First-principles data

compound	symmetry	system	theory	remark	result	lab value
36H-silicon carbide	-	[0001]–[11-20] shear strain: +6.75%	GGA-PBEsol	-	calculated minimum vertical band gap 2.555 eV	unstrained SiC (cubic, F-43m): smallest direct gap 6.0 eV (300 K)
CN	P-6m2	-	LDA	-	calculated bandgap 0.00 eV	-
In2Te2S3	C2/m	-	TASK	-	CBM effective mass 0.24 mₑ	-
Sn3Pd	Pmmn	-	optB88-vdW	doubtful: the k-mesh, or the interpolation on it, may be too coarse	near-Fermi-level density of states (DOS, window half-width ≈ 0.2 eV) 0.466 states/eV per atom	-
Ti4TaCrB4	P3m1	-	GAM	-	near-Fermi-level density of states (DOS, window half-width ≈ 0.2 eV) 0.749 states/eV per atom; spin polarization near EF -0.64 %; largest atomic spin magnetic moment 1.943 μB	-
C5H13Cl3N2Mg	P21	-	r2SCAN+D3(BJ)	-	calculated bandgap 6.18 eV	-
Ta2Ru	C2/m	-1.2% uniaxial strain along [100]	HSE06	-	calculated bandgap 0.00 eV	-
Sc4Mn2Fe2Si3Ge	Pm	-	r²SCAN	-	magnetization M 0.97 μB per atom	-
perfluoropentacene	C2/m	-	HSE06+D3	-	calculated bandgap 3.09 eV	C22F14 (P21/c): optical gap 1.78 eV (film, spectroscopic ellipsometry)
CrV2TiN4	R3m	-	PET-OMat-S (machine-learned potential)	-	elastic tensor component C44 165.5 GPa; Poisson's ratio (Hill) 0.297; longitudinal wave velocity of the polycrystalline aggregate 8.462 km/s; vt (polycrystal) 4.544 km/s; Debye characteristic temperature from elastic data 727.1 K	-
Al16RhCuRu6	C2/m	-	PET-OMAD-S (machine-learned potential)	-	volume per atom 13.7 A^3/atom	-
BaAg2As2	I4/mmm	-	TM	-	volume per atom 22.7 A^3/atom	volume 23.02 Å³/atom (295 K, diffraction)
NaNCO	R3m	(0001) plane strained biaxially by +2.4%	SevenNet-0 (machine-learned potential)	-	energy difference ΔE with respect to the unstrained lattice 2.108 meV per atom; direction-averaged in-plane stress σip (positive for tension) 0.885 GPa	-
MgNaAsO4	I-4	-	TM	-	volume per atom 15.0 A^3/atom	-
SnCoLa	P4/nmm	-	GGA-PBEsol	-	isotropic shear modulus μ (Hill approximation) 22.41 GPa; VRH Young's modulus 60.50 GPa; elastic tensor component C11 116.2 GPa; elastic tensor component C12 52.32 GPa; elastic tensor component C13 40.93 GPa; elastic tensor component C33 106.7 GPa	-
Sn2HgZnS4	R3m	-	MACE-MPA-0 (machine-learned potential)	without LO-TO splitting	highest-frequency Γ mode without LO–TO splitting 291 cm⁻¹	-